First-principles data

Formula	Space group	Theory	Remark	Result	experiment
calcium palladium tin antimonide (Ca2Pd4SnSb3)	P-4m2	DFT (r2SCAN)	metallic, and in good metals electrons carry most of the heat	B/G 5.13; longitudinal acoustic velocity 3.83 km/s; S-wave velocity V_S 1.51 km/s; v_m 1.71 km/s; characteristic Debye temperature Θ 180 K; κ_ph,min 0.48 W/m-K	-
Zr-Ru-Ga compound ZrRu4Ga3	R-3m	DFT (r2SCAN)	-	mean Bader basin volume V_Bader of Zr 11.6 Å3; mean Bader basin volume V_Bader of Ru 17.1 Å3; mean Bader basin volume V_Bader of Ga 11.8 Å3	-
Mg-Pt-Al compound MgPtAl5	P4/mmm	DFT (r2SCAN)	-	plasma frequency ω_p 6.24 eV; root-mean-square Fermi velocity 9.21 ×10⁵ m/s; ρ_0 × λ 12.3 ×10⁻¹⁶ Ω m²; smallest intraband plasma frequency 5.87 eV; highest plasma frequency ω_p in any direction 6.42 eV; electrical resistivity times electron mean free path (ρ·λ) for transport along the best axis 11.6 ×10⁻¹⁶ Ω m²	-
Dy4Bi2S9	Pnma	r2SCAN shifted to the HSE06 gap	-	long-wavelength index of refraction 2.98; high-frequency dielectric constant 8.88; n(589 nm) 3.39; double refraction at long wavelengths 0.148; optical birefringence at 589 nm 0.235; direct absorption edge (α = 1 μm⁻¹) 2.08 eV	-
Li1 Mo1 O7 P2	P21	r2SCAN+U	-	B/G 1.61; longitudinal acoustic velocity 6.09 km/s; S-wave velocity V_S 3.55 km/s; v_m 3.93 km/s; characteristic Debye temperature Θ 503 K; κ_ph,min 1.4 W/m-K	-
C13H15NO4	P-1	r2SCAN+rVV10	-	energy above the convex hull 244 meV atom⁻¹; cohesive energy E_c 4.82 eV atom⁻¹; ρ 1.42 g cm⁻³	-
C2H8ClNS	P21/c	hybrid DFT (HSE06)	-	calculated minimum direct energy gap 5.99 eV; calculated E_g (with SOC) 5.99 eV	-
Bi6TiO8(PO4)2	C2	r2SCAN shifted to the HSE06 gap	-	index of refraction at 31° to the a-axis for a wavelength of 589 nm 2.18; refractive index along the b axis at 589 nm 2.21; 589 nm refractive index for polarization 11° off the c-axis 2.25	-
B8 O1	P21/m	r2SCAN shifted to the HSE06 gap	-	long-wavelength index of refraction 2.49; high-frequency dielectric constant 6.20; n(589 nm) 2.57; double refraction at long wavelengths 0.013; optical birefringence at 589 nm 0.015; Abbe coefficient 26	-
M-fergusonite terbium niobate	-	DFT (r2SCAN)	-	hole mass 19° off the ab-plane normal 1.3 m₀; hole effective mass at 19° from the a axis 2.1 m₀; hole effective mass along the b axis 7.1 m₀	-
Zr-Co-Ni compound ZrCoNi	Imma	DFT (r2SCAN)	-	elastic stiffness C44 91.5 GPa; elastic stiffness C55 73.0 GPa; elastic stiffness C66 60.5 GPa	-
zinc molybdenum oxide (ZnMo2O7)	P21	DFT (r2SCAN)	-	m_e* at 2° from the (100) plane normal 7.2 m₀; m_e* along b 8.8 m₀; m_e* (2° from [001]) 32 m₀	-
cesium bismuth fluoride (Cs5BiF2)	Cmcm	r2SCAN+rVV10	-	per-atom electron population of the occupied F(2p) states 5.9; normalized first moment of the occupied F 2p projected density of states about the VBM -5.01 eV	-
Ag2 Li1 Sb1 Se4	I-4	r2SCAN+rVV10	-	E_form -0.37 eV atom⁻¹	-
Cu2Si	C2/m	DFT (r2SCAN)	-	density of states at the Fermi energy 0.27 per eV per atom	-
Gd2Ge2O7 (gadolinium pyrogermanate)	C2/m	DFT (r2SCAN)	-	modulus of elasticity in shear 45.1 GPa; elastic modulus 121 GPa; Poisson's ratio 0.34; ρ 5.94 g cm⁻³; bulk modulus B 119 GPa; universal anisotropy index A^U 1.8	Gd2Ge2O7 (phase not stated): density 6.7 g/cm³
Mn-Pt-Al compound MnPt2Al4	R-3m	DFT (r2SCAN)	-	total magnetic moment per atom 0.00 Bohr magnetons per atom	-
Ni-Rh-Pd compound Ni2Rh6Pd	C2/m	DFT (r2SCAN)	-	site-resolved magnetic moment (Ni) 0.98 Bohr magnetons; site-resolved magnetic moment (Pd) 0.21 Bohr magnetons	-
Ba-Bi compound Ba3Bi4	Fdd2	r2SCAN+rVV10	-	hydrostatic pressure coefficient of the energy gap -57.8 meV/GPa; calculated dE_g/d ln V 1.59 eV; bulk modulus B 27.5 GPa	-
copper aluminum silicide (Cu14AlSi)	Amm2	DFT (r2SCAN)	-	bare conduction-electron plasma energy E_p 6.24 eV; minimum unscreened plasma energy over polarizations 5.85 eV; first (lowest) plasmon energy 12.37 eV; LSPR quality factor −ε′/ε″ (λ = 633 nm) 1.3; fraction of incident sunlight absorbed by an opaque specimen 24 %; daylight transmission at 10 nm thickness 30 %	-
C4H11NO4	P21	r2SCAN+rVV10	-	per-atom electron population of the occupied C(2p) states 2.6; normalized first moment of the occupied C 2p projected density of states about the VBM -4.96 eV; per-atom electron population of the occupied H(1s) states 0.6; normalized first moment of the occupied H 1s projected density of states about the VBM -5.72 eV; per-atom electron population of the occupied O(2p) states 4.8; normalized first moment of the occupied O 2p projected density of states about the VBM -3.10 eV	-
Np1 Sb2 Se6 Tl3	C2/m	r2SCAN+rVV10	-	V_zz at the Sb nucleus -2.83 ×10²¹ V/m²; quadrupole asymmetry parameter for antimony 0.20; magnitude of C_Q(Sb) 37.1 MHz; highest zero-field quadrupole resonance frequency of the Sb nuclei 11.1 MHz	-
terbium nickel boride (TbNiB4)	I4/mmm	DFT (r2SCAN)	-	mean Bader effective charge Q_B of Tb 1.77 e; mean Bader effective charge Q_B of Ni -0.10 e; mean Bader effective charge Q_B of B -0.42 e	-
Y-Pd-Pt compound YPd2Pt3	P6/mmm	DFT (r2SCAN)	-	mean Bader effective charge Q_B of Y 1.96 e; mean Bader effective charge Q_B of Pd -0.28 e; mean Bader effective charge Q_B of Pt -0.47 e	-
cesium lithium zinc fluoride (Cs2Li2ZnF6)	R-3m	DFT (r2SCAN)	-	mean Bader basin volume V_Bader of Cs 31.8 Å3; mean Bader basin volume V_Bader of Li 3.3 Å3; mean Bader basin volume V_Bader of Zn 8.7 Å3; mean Bader basin volume V_Bader of F 16.2 Å3	-
copper manganese chloride (Cu2MnCl6)	P21/c	r2SCAN+U	-	shortest Cu–Cl bond length 2.28 Å; shortest Mn–Cl bond length 2.45 Å	-
barium beryllium bromide (BaBeBr4)	Pnna	r2SCAN+rVV10	-	mean Bader basin volume V_Bader of Ba 27.2 Å3; mean Bader basin volume V_Bader of Be 2.1 Å3; mean Bader basin volume V_Bader of Br 38.0 Å3	-
Fe2Sn(PO4)3	R-3c	r2SCAN+U shifted to the HSE06 gap	-	calculated blueshift of the absorption onset from the bandgap 0.70 eV; direct absorption edge (α = 10 μm⁻¹) 1.95 eV; direct absorption coefficient at 589 nm 18 per μm; maximum theoretical PV efficiency for a 0.5-micrometer-thick absorber (direct absorption only) 10.1 %	-
BiNbO4	Pnna	GW (G₀W₀@r2SCAN)	-	calculated minimum direct energy gap 4.60 eV; Z(VBM) 0.74; Z factor at the conduction band edge 0.80; calculated E_g (with SOC) 4.32 eV; calculated SOC-corrected minimum direct gap 4.38 eV	band gap 3.08 eV (powder, diffuse reflectance); BiNbO4 (P-1): optical gap 3.36 eV (at an unstated temperature, by diffuse reflectance, on a polycrystal)
rubidium silver magnesium bromide (Rb3Ag2MgBr9)	P-3m1	hybrid DFT (HSE06)	-	calculated bandgap 0.00 eV	-
CrPS	P213	DFT (r2SCAN)	-	elastic stiffness C11 233 GPa; elastic stiffness C12 43.8 GPa; elastic stiffness C44 62.6 GPa	-
Ba-In compound Ba3In2	C2/c	DFT (r2SCAN)	-	V_zz at the In nucleus -4.91 ×10²¹ V/m²; quadrupole asymmetry parameter for indium 0.73; magnitude of C_Q(In) 91.6 MHz; highest zero-field quadrupole resonance frequency of the In nuclei 14.6 MHz	-